Q: What does r²SCAN+rVV10 give for Cd<sub>2</sub>HgTe<sub>2</sub>S (Cmc2<sub>1</sub>, orthorhombic)?
A: The volume is 31.2 Å³ per atom.

Q: What does r2SCAN meta-GGA give for zircon-type scandium arsenate?
A: The shear modulus G is 77 GPa and the modulus of elasticity in tension is 199 GPa.

Task: estimate the HSE06's gap, shifted by Allen-Heine-Cardona theory (r²SCAN) and a learned potential's expansion (of a structure that only it relaxed) result for cubic boron arsenide (F-43m, cubic).
Answer: E<sub>g</sub> (300 K, r2SCAN phonons) 1.71 eV

Q: What does HSE06 hybrid DFT give for V<sub>2</sub>ScO<sub>6</sub> (Cm, monoclinic)?
A: The E<sub>f</sub> is -2.84 eV atom⁻¹.

Experiment gives CaAg (Cmcm) a volume of 27.22 Å³/atom (diffraction).
Q: What does r2SCAN meta-GGA give for CaAg (Cmcm)?
A: The volume is 26.8 Å³ per atom.

Q: What does HSE06 hybrid DFT give for samarium zirconate (Fd-3m, cubic) (remark: 4f levels left out)?
A: The theoretical smallest direct gap is 4.95 eV.

Task: estimate the r2SCAN meta-GGA result for CdAgNaSe<sub>2</sub> (P2/m, monoclinic).
Answer: ρ<sub>calc</sub> 5.53 g/cm^3 and crystal binding energy relative to isolated atoms 2.76 eV atom⁻¹

Q: What does r2SCAN meta-GGA give for the (110) surface of MgMnTe2 (I-42d)?
A: The surface energy σ is 0.39 J m⁻².

Task: estimate the r2SCAN meta-GGA result for Ta3Pd7Au2 (I4/mmm).
Answer: ρ<sub>calc</sub> 14.93 g/cm^3, E<sub>hull</sub> (compound itself excluded from the hull) 22 meV atom⁻¹, crystal binding energy relative to isolated atoms 5.34 eV atom⁻¹ and density of states at the Fermi energy 0.42 per eV per atom

Task: estimate the the RPA on a second structure type (on r²SCAN's orbitals) result for wurtzite copper(I) iodide.
Answer: RPA total energy of the NaCl-type polymorph relative to this structure 222 meV atom⁻¹

Q: What does r2SCAN meta-GGA give for VTi<sub>2</sub>C<sub>3</sub> (Immm, orthorhombic)?
A: The net magnetization is 0.00 μB/atom.

Q: What does r2SCAN meta-GGA give for AgAl4 (R-3m)?
A: The shear modulus G is 43 GPa and the modulus of elasticity in tension is 112 GPa.